alpha-diplatinum silicide, under 3 GPa pressure
functional: PBEsol
computed electronic band gap: 0.0 eV

aluminum (Fm-3m), (110) in-plane biaxial strain of +0.5%
functional: PBE
N(E) within ~0.2 eV of EF: 0.405 states/eV per atom
⟨vF⟩: 14.37 10⁵ m/s
Drude ħω_p (rms average over x, y and z): 12.38 eV
direction-averaged ρλ: 5.097 10⁻¹⁶ Ω m²
experiment: unstrained Al (Fm-3m): plasma energy 12.3 eV (Drude fit to optical data), product of resistivity and mean free path 7.6 10⁻¹⁶ Ω m² (single crystal, by Fuchs' model, residual resistivity against thickness)

LiBeSb (P4/nmm)
functional: mBJ
computed direct gap Eg,dir: 1.091 eV

trigonal magnesium antimonide
functional: PBE
elastic stiffness coefficient c44: 14.11 GPa
Poisson's ratio νH in the Hill approximation: 0.324
polycrystalline longitudinal sound velocity: 4.050 km/s
shear sound speed (polycrystalline): 2.066 km/s
θD^el: 231.3 K
experiment: longitudinal speed of sound 3.79 km/s, transverse speed of sound 1.98 km/s, Debye temperature 241 K (single crystal, calorimetric, T^3 term of low-temperature heat capacity)

3C-silicon carbide, uniaxially strained by -0.8% along [110]
functional: PBE+D3(BJ)
V/N: 10 Å³ per atom
experiment: unstrained SiC (F-43m): volume 10.35 Å³/atom (diffraction)

β-brass (CuZn) (Pm-3m)
functional: MACE-MPA-0 (machine-learned potential)
bulk modulus B0: 112 GPa
experiment: bulk modulus 116.1 GPa (298 K, adiabatic, from single-crystal elastic constants, ultrasonic)

ordered Mg₀.₅Zn₀.₅Se (P3m1)
functional: LDA
V/N: 23 Å³ per atom

NbAl (P-3m1)
functional: PBE
N(E) within ~0.2 eV of EF: 0.713 states/eV per atom
⟨vF⟩: 3.907 10⁵ m/s

antifluorite lithium telluride
functional: PBEsol
electron effective mass m*: 0.35 m₀

InAl₂N₃ (I-4m2)
functional: PBEsol
V/N: 12 Å³ per atom

MoSiAs (P4/nmm)
functional: PET-OMAD-S (machine-learned potential)
elastic stiffness coefficient c44: 85.68 GPa
Poisson's ratio νH in the Hill approximation: 0.317
polycrystalline longitudinal sound velocity: 5.860 km/s
shear sound speed (polycrystalline): 3.033 km/s
θD^el: 409.2 K

VNbCN (P3m1)
functional: PBEsol
N(E) within ~0.2 eV of EF: 0.509 states/eV per atom
⟨vF⟩: 3.685 10⁵ m/s
arithmetic mean of the Voigt and Reuss shear moduli: 158.3 GPa
VRH-averaged elastic modulus E: 408.0 GPa
elastic stiffness coefficient c11: 580.3 GPa
elastic stiffness coefficient c12: 193.1 GPa